NbSb [P2_13]
functional: HSE06
density of electronic states g(E) within roughly 0.2 eV on either side of the Fermi level: 0.535 states/eV per atom

Rh4PtAl5 [P4/mmm]
functional: r2SCAN
density of electronic states g(E) within roughly 0.2 eV on either side of the Fermi level: 0.273 states/eV per atom

ZrVW [P4/nmm]
functional: vdW-DF2
density of electronic states g(E) within roughly 0.2 eV on either side of the Fermi level: 1.360 states/eV per atom

InAsO2 [R-3m], at the lattice parameters of InScO2
functional: HSE06
density of electronic states g(E) within roughly 0.2 eV on either side of the Fermi level: 0.141 states/eV per atom

LiZrSe2 [P-3m1], under uniaxial strain of -0.75% in the [0001] direction
functional: r2SCAN
density of electronic states g(E) within roughly 0.2 eV on either side of the Fermi level: 0.406 states/eV per atom
mean magnitude of the group velocity on the Fermi surface: 5.165 10⁵ m/s
E_strained − E_unstrained: 0.312 meV atom⁻¹
uniaxial stress (+ tensile, − compressive): -0.664 GPa

TaAgCo2 [P4/mmm], at the lattice parameters of TaAgAl2
functional: HISS+SOC
density of electronic states g(E) within roughly 0.2 eV on either side of the Fermi level: 0.449 states/eV per atom
mean magnitude of the group velocity on the Fermi surface: 3.912 10⁵ m/s

AuZn5 [P-62m], P = 5 GPa
functional: r2SCAN
density of electronic states g(E) within roughly 0.2 eV on either side of the Fermi level: 0.152 states/eV per atom

ZnPd5As [P4/mmm], at the lattice parameters of MgPd5As
functional: SCAN
density of electronic states g(E) within roughly 0.2 eV on either side of the Fermi level: 0.409 states/eV per atom

Mg3CuAg2 [P4/mmm], at the lattice parameters of Mg3AuAg2
functional: PBEsol
density of electronic states g(E) within roughly 0.2 eV on either side of the Fermi level: 0.303 states/eV per atom
intraband plasma frequency ωp (isotropic average): 8.008 eV
intraband plasma energy for polarisation parallel to the basal plane: 8.134 eV
ħω_p,c: 7.749 eV
product of resistivity and electron mean free path, averaged over directions: 9.520 10⁻¹⁶ Ω m²
(ρλ)_ab: 9.187 10⁻¹⁶ Ω m²

PtPd5 [P-6m2], at the lattice parameters of PtAg5
functional: rVV10
density of electronic states g(E) within roughly 0.2 eV on either side of the Fermi level: 2.845 states/eV per atom

L12 TiAl3 [Pm-3m]
functional: BEEF-vdW
density of electronic states g(E) within roughly 0.2 eV on either side of the Fermi level: 0.600 states/eV per atom
mean magnitude of the group velocity on the Fermi surface: 5.060 10⁵ m/s

FeGe2 [I4/mcm], ε_biax = +2.4% in the (110) plane, all other strains zero
functional: OFR2
density of electronic states g(E) within roughly 0.2 eV on either side of the Fermi level: 0.449 states/eV per atom
electron spin polarization in an energy window around EF: -2.94 %
largest atomic spin magnetic moment: 1.681 μ_B
observed: unstrained FeGe2 (I4/mcm): ordered moment = 1.2 μB (for Fe)